{"formula": "orthorhombic WFe2B3", "sg": "Amm2, No. 38", "xc": "DFT (PBE)", "E_f [eV per atom]": -0.31}
{"formula": "orthorhombic Al3GaSb2As2", "sg": "Pmm2, No. 25", "xc": "DFT (PBEsol)", "incompressibility [GPa]": 61}
{"formula": "K2NiC2O6", "sg": "Fdd2", "xc": "DFT (r2SCAN)", "largest local magnetic moment (spin contribution) [μB]": 1.670}
{"formula": "monoclinic MgCdGe2O4", "sg": "Pm, No. 6", "xc": "DFT (PBE)", "low-frequency dielectric constant": 13.5}
{"formula": "orthorhombic Mg3ZnO4", "sg": "Pmmm, No. 47", "case": "ε_[100] = -1%, uniaxial", "xc": "DFT (PBEsol)", "average volume per atom [Å³ per atom]": 9.4}
{"formula": "monoclinic AgInCuSn", "sg": "Pm, No. 6", "case": "-1.2% biaxial strain parallel to (001)", "xc": "DFT (PBEsol)", "average volume per atom [Å³ per atom]": 19.0}
{"formula": "BiSb3Se2Te4", "case": "two-dimensional crystal, uniaxial strain of -0.5% parallel to the shortest primitive vector", "xc": "DFT (PBEsol)", "strain energy [meV atom⁻¹]": 0.157, "uniaxial membrane stress (negative in compression) [N/m]": -0.322}
{"formula": "Cd3SSeTe", "sg": "P3m1", "case": "-1% biaxial strain in the (11-20) plane", "xc": "PET-OMAD-S (machine-learned potential)", "strain energy [meV atom⁻¹]": 1.314, "average in-plane normal stress (+ tensile, − compressive) [GPa]": -0.741}
{"formula": "trigonal RhCu", "sg": "P3m1, No. 156", "xc": "DFT (PBEsol)", "density of states within about 0.2 eV of the Fermi energy [states/eV per atom]": 1.040, "mean magnitude of the group velocity on the Fermi surface [10⁵ m/s]": 3.421, "unscreened plasma energy averaged over polarisation directions [eV]": 5.782, "in-plane Drude plasma frequency [eV]": 6.105, "c-axis Drude plasma frequency [eV]": 5.074, "ρ × λ (directional average) [10⁻¹⁶ Ω m²]": 7.171}
{"formula": "tetragonal Ti3Pt3Ge2Si", "sg": "I-4m2, No. 119", "case": "+4.5% (001) biaxial strain, out-of-plane dimension fixed", "xc": "DFT (PBE)", "remark": "doubtful", "effective mass of electrons [mₑ]": 0.56}
{"formula": "monoclinic Sc2TaNbO8", "sg": "P2, No. 3", "case": "ε_[001] = -0.75%, uniaxial", "xc": "DFT (PBEsol)", "average volume per atom [Å³ per atom]": 11.5}
{"formula": "rutile-type silicon(IV) oxide", "xc": "DFT (PBEsol)", "incompressibility [GPa]": 294, "observed": "bulk modulus 305 GPa (stishovite)"}
{"formula": "monoclinic Mg5Zn", "sg": "P2/m, No. 10", "xc": "DFT (PBEsol)", "average volume per atom [Å³ per atom]": 20.8}
{"formula": "trigonal ScGaN2", "sg": "P3m1, No. 156", "xc": "PET-MAD-S 1.6 (machine-learned potential)", "average volume per atom [Å³ per atom]": 12.9}
{"formula": "rhombohedral ZrTaC2", "sg": "R-3m, No. 166", "xc": "DFT (PBEsol)", "E_f [eV per atom]": -0.86}
{"formula": "tetragonal SnBi", "sg": "I-4m2, No. 119", "case": "+3.6% biaxial strain parallel to (100)", "xc": "DFT (PBEsol)", "density of states within about 0.2 eV of the Fermi energy [states/eV per atom]": 0.520, "mean magnitude of the group velocity on the Fermi surface [10⁵ m/s]": 12.02, "average in-plane normal stress (+ tensile, − compressive) [GPa]": 0.417}
{"formula": "4H-stannic selenide", "xc": "DFT (LDA)", "average volume per atom [Å³ per atom]": 24.2, "observed": "SnSe2 (P-3m1): volume 25.64 Å³/atom (diffraction)"}
{"formula": "trigonal Cu2GaAlO4", "sg": "P-3m1, No. 164", "case": "-3% biaxial strain parallel to (0001)", "xc": "DFT (r2SCAN)", "effective mass of electrons [mₑ]": 0.56}
{"formula": "monoclinic SnPtS4", "sg": "P2/m, No. 10", "xc": "PBE+D3(BJ)", "lattice constant a [angstrom]": 5.300, "unit-cell edge length b [angstrom]": 3.628, "cell length c [angstrom]": 6.251, "mass density [g/cc]": 6.107, "avg. NN distance r_NN [angstrom]": 2.428, "β (conventional cell) [deg]": 90.78}
{"formula": "MgCdF4", "sg": "Cmmm", "case": "-1.5% biaxial strain in the (010) plane", "xc": "DFT (LDA)", "calculated lowest direct bandgap [eV]": 4.388}
{"formula": "rhombohedral AgBiSe2", "sg": "R-3m", "xc": "DFT (PBE)", "remark": "doubtful: the gap is so narrow that the bands may be crossed or inverted", "calculated energy band gap [eV]": 0.09, "observed": "AgBiSe2 (P-3m1): band gap 0.6 eV (at an unstated temperature)"}
{"formula": "cubic CuTa", "sg": "Pm-3m, No. 221", "xc": "hybrid DFT (HSE06)", "calculated energy band gap [eV]": 0.00}
{"formula": "rhombohedral InGaAl2O6", "sg": "R3, No. 146", "xc": "DFT (PBE)", "calculated lowest direct bandgap [eV]": 3.135}
{"formula": "orthorhombic BaZrPb2O7", "sg": "Imma, No. 74", "xc": "SevenNet-l3i5+D3(BJ) (machine-learned potential)", "lowest optical-branch frequency at the BZ center (negative for an imaginary mode) [cm⁻¹]": -175.7}
{"formula": "HfNb2SnO8", "sg": "P-4m2", "xc": "DFT (PBE)", "average volume per atom [Å³ per atom]": 11.7}
{"formula": "orthorhombic Ta2O5 (ditantalum pentoxide)", "sg": "Pmm2, No. 25", "case": "+2% biaxial strain parallel to (001)", "xc": "DFT (PBE)", "calculated energy band gap [eV]": 1.90, "observed": "unstrained Ta2O5 (phase not stated): band gap 4.0 eV"}
{"formula": "monoclinic Li5TaO5", "sg": "C2/m, No. 12", "case": "+1.6% [100] uniaxial strain, lateral dimensions fixed", "xc": "rSCAN", "strain energy [meV atom⁻¹]": 1.153, "longitudinal stress in uniaxial tension (+) or compression (−) [GPa]": 2.768}
{"formula": "CdMnCl4", "case": "two-dimensional crystal", "xc": "DFT (PBEsol)", "lattice constant a [angstrom]": 3.715, "unit-cell edge length b [angstrom]": 6.466, "avg. NN distance r_NN [angstrom]": 2.537, "geometric thickness (center to center of the outermost atoms) [angstrom]": 2.845, "shortest Mn–neighbor distance in the first coordination shell [angstrom]": 2.519, "longest Mn bond length in the first coordination shell [angstrom]": 2.529}
{"formula": "TaV2 Laves phase", "sg": "Fd-3m, No. 227", "xc": "SevenNet-0 (machine-learned potential)", "average volume per atom [Å³ per atom]": 15.1, "observed": "volume 15.29 Å³/atom (diffraction)"}
{"formula": "orthorhombic Sb (elemental antimony)", "sg": "Cmce, No. 64", "case": "at 2 GPa", "xc": "r²SCAN+rVV10", "calculated energy band gap [eV]": 0.00, "observed": "Sb (amorphous) at ambient pressure: band gap 0.1 eV"}
{"formula": "bcc elemental tantalum", "xc": "BLYP", "average volume per atom [Å³ per atom]": 18.8, "observed": "volume 18.01 Å³/atom (diffraction)"}
{"formula": "tetragonal In3SbP2", "sg": "I-4m2, No. 119", "case": "-1% biaxial strain parallel to (110)", "xc": "DFT (r2SCAN)", "lowest optical-branch frequency at the BZ center (negative for an imaginary mode) [cm⁻¹]": 44.26}